## iron(III) oxide [Cmc21]
r2SCAN+U results
volume: 15.9 Å³ per atom
experiment: Fe2O3 (R-3c): volume 10.06 Å³/atom (diffraction)

## Al3VO7 [R3m]
r²SCAN results
volume: 10.9 Å³ per atom

## InWN3 [I-42d]
r²SCAN results
volume: 16.7 Å³ per atom

## Ni2Al6O11 [P-1]
r2SCAN+U results
volume: 9.3 Å³ per atom